Compound; Symmetry; Functional; Result; measured
PtTe; R-3m, #166; r2SCAN+rVV10; volume 22.9 Å³/atom; volume = 22.65 Å³/atom (diffraction)
YCd2; P4/mmm, #123; r2SCAN; "largest atomic moment 0.18 μB; magnetisation 0.02 T; size of the spin polarisation at Fermi level 1 %; lead of parallel spins over the best other order 0.0 meV per magnetic atom"; -
CaCr2O4; Fd-3m, #227; r2SCAN; "density 4.23 g/cm³; energy above competing phases 69 meV/atom; cohesive energy 5.57 eV/atom"; CaCr2O4 (phase not stated): density = 4.8 g/cm³ (pycnometry)
V2FeNiP2; Pmc2_1, #26; r2SCAN; energy of formation -0.77 eV/atom; -